Calculated properties

Pb$_{3}$Zn$_{3}$W$_{2}$O$_{12}$ (Ia$\bar{3}$d, #230), temperature: 300 | Boltzmann equation in r2SCAN+U | average lattice thermal conductivity at 300 K from the Boltzmann transport equation with r2SCAN+U: 1.09 W/mK | r2SCAN+U BTE phonon thermal conductivity κ$_{ph}$ in the direction of poorest heat conduction at 300 K: 1.09 W/mK | lattice thermal conductivity anisotropy κ$_{max}$/κ$_{min}$ at 300 K (r2SCAN+U, BTE): 1.00 | r2SCAN+U average phonon linewidth-to-frequency ratio at 300 K: 7.9 % | r2SCAN+U coherence fraction κ$_{C}$/(κ$_{P}$ + κ$_{C}$) at 300 K: 72 %
tungsten trioxide (P6$_{3}$, #173), temperature: 300 | Boltzmann equation in r2SCAN+U | average lattice thermal conductivity at 300 K from the Boltzmann transport equation with r2SCAN+U: 6.25 W/mK | lattice thermal conductivity along the least conductive direction at 300 K (r2SCAN+U): 5.30 W/mK | κ$_{lat}$ anisotropy (most conductive over least conductive direction) at T = 300 K calculated with r2SCAN+U: 1.5 | r2SCAN+U average phonon linewidth-to-frequency ratio at 300 K: 1.7 % | coherence fraction κ$_{C}$/κ$_{L}$ at 300 K (r2SCAN+U, BTE): 10.67 %
Zr$_{2}$TiCl$_{6}$ (P6$_{3}$/m, #176), temperature: 300, grain: 20 | Boltzmann equation in r2SCAN+U+rVV10 (remark: without scattering by spins) | average lattice thermal conductivity at 300 K from the Boltzmann transport equation with r2SCAN+U: 11.34 W/mK | r2SCAN+U BTE phonon thermal conductivity κ$_{ph}$ in the direction of poorest heat conduction at 300 K: 1.32 W/mK | lattice thermal conductivity anisotropy κ$_{max}$/κ$_{min}$ at 300 K (r2SCAN+U, BTE): 12.38 | average κ$_{lat}$ (r2SCAN+U+vdW, 300 K, grain size 20 nm): 3.4 W/mK
chromia (Immm, #71), temperature: 300, grain: 20 | Boltzmann equation in r2SCAN+U (remark: without scattering by spins) | average lattice thermal conductivity at 300 K from the Boltzmann transport equation with r2SCAN+U: 71.69 W/mK | r2SCAN+U BTE phonon thermal conductivity κ$_{ph}$ in the direction of poorest heat conduction at 300 K: 53.99 W/mK | lattice thermal conductivity anisotropy κ$_{max}$/κ$_{min}$ at 300 K (r2SCAN+U, BTE): 1.84 | κ$_{l}$,avg at T = 300 K and grain size d = 20 nm from r²SCAN+U: 16.1 W/mK; vs measured: Cr2O3 (R-3c): thermal conductivity = 16 W/(m K) (300 K)
Mg3MnO4 (Pm-3m), temperature: 300 | Boltzmann equation in r2SCAN+U (remark: without scattering by spins) | average lattice thermal conductivity at 300 K from the Boltzmann transport equation with r2SCAN+U: 23.96 W/mK | lattice thermal conductivity along the least conductive direction at 300 K (r2SCAN+U): 24 W/mK | lattice thermal conductivity anisotropy κ$_{max}$/κ$_{min}$ at 300 K (r2SCAN+U, BTE): 1.00
MoO2F (P63/m), temperature: 300 | Boltzmann equation in r2SCAN+U (remark: without scattering by spins) | average lattice thermal conductivity at 300 K from the Boltzmann transport equation with r2SCAN+U: 3.34 W/mK
CrB$_{4}$O$_{6}$N (F$\bar{4}$3m, #216), temperature: 300, grain: 20 | Boltzmann equation in r2SCAN+U (remark: without scattering by spins) | average lattice thermal conductivity at 300 K from the Boltzmann transport equation with r2SCAN+U: 107.01 W/mK | r2SCAN+U BTE phonon thermal conductivity κ$_{ph}$ in the direction of poorest heat conduction at 300 K: 107.01 W/mK | lattice thermal conductivity anisotropy κ$_{max}$/κ$_{min}$ at 300 K (r2SCAN+U, BTE): 1.00 | κ$_{l}$,avg at T = 300 K and grain size d = 20 nm from r²SCAN+U: 14.0 W/mK
AgCu3O2 (R-3m), temperature: 300 | Boltzmann equation in r2SCAN+U | average lattice thermal conductivity at 300 K from the Boltzmann transport equation with r2SCAN+U: 2.49 W/mK | r2SCAN+U BTE phonon thermal conductivity κ$_{ph}$ in the direction of poorest heat conduction at 300 K: 2.10 W/mK | lattice thermal conductivity anisotropy κ$_{max}$/κ$_{min}$ at 300 K (r2SCAN+U, BTE): 1.55 | r2SCAN+U BTE mode-averaged phonon linewidth normalized by frequency at 300 K: 3.39 % | coherence fraction κ$_{C}$/κ$_{L}$ at 300 K (r2SCAN+U, BTE): 6.91 %